Co4Nb3V (I4/mmm, tetragonal) by r2SCAN => density of states within about 0.4 eV of the Fermi energy 1.089 states/eV per atom, maximum zone-centre phonon frequency ω_max of the modelled cell 292.8 cm^-1, CoV–CoNb mixing energy (P4/mmm endmembers as reference) 29.63 meV/atom
Sc3HfZr2Ru6 (Immm, orthorhombic) by PBEsol => density of states within about 0.4 eV of the Fermi energy 0.516 states/eV per atom, shear modulus (VRH average) 85.67 GPa, VRH-averaged elastic modulus E 222.6 GPa, maximum zone-centre phonon frequency ω_max of the modelled cell 289.5 cm^-1, ScZrRu2–ScHfRu2 mixing energy (Fm-3m endmembers as reference) -0.145 meV/atom, Poisson's ratio (Voigt–Reuss–Hill average) 0.299
HfZrV10 (C2/m, monoclinic), biaxially strained by +1.6% in the (001) plane, cell otherwise fixed by HSE06 => density of states within about 0.4 eV of the Fermi energy 1.135 states/eV per atom, strain energy per atom 8.512 meV/atom, average of the two in-plane principal stresses (tension taken as positive) 5.531 GPa
Y3LuO (Pm-3m) by HSE06 => density of states within about 0.4 eV of the Fermi energy 1.000 states/eV per atom, maximum zone-centre phonon frequency ω_max of the modelled cell 253.8 cm^-1
NbTeSe4 (C2/c) by r2SCAN+rVV10 => density of states within about 0.4 eV of the Fermi energy 0.483 states/eV per atom
SnHfNb2S8 (P2/m, monoclinic) by BEEF-vdW => density of states within about 0.4 eV of the Fermi energy 0.462 states/eV per atom
magnesiocoulsonite (MgV2O4) by r2SCAN-L (remark: not the ground state) => density of states within about 0.4 eV of the Fermi energy 0.544 states/eV per atom, spin polarization ratio near the Fermi energy 96.38 %, maximum spin magnetic moment on a single atom 1.824 μ_B; vs measured: ordered moment = 0.47 μB (for V, the component along c, at a low temperature, by neutron diffraction, on a single crystal)
Cd3N2 (C2/m), on the lattice of Ca3N2 by r2SCAN => density of states within about 0.4 eV of the Fermi energy 0.200 states/eV per atom
SrCaY2Au4Zn4 (C2/m, monoclinic) by AM05 => density of states within about 0.4 eV of the Fermi energy 0.622 states/eV per atom
Fe3N2 (I4/mmm, tetragonal), ε_[100] = +1.5%, uniaxial by WC (remark: not the ground state) => density of states within about 0.4 eV of the Fermi energy 1.176 states/eV per atom, maximum spin magnetic moment on a single atom 2.423 μ_B
Y4As3S (Cmmm, orthorhombic) by LDA => density of states within about 0.4 eV of the Fermi energy 0.226 states/eV per atom
Zn2Sn2AsBiSb2 (C2, monoclinic) by vdW-DF3-opt2 => density of states within about 0.4 eV of the Fermi energy 0.093 states/eV per atom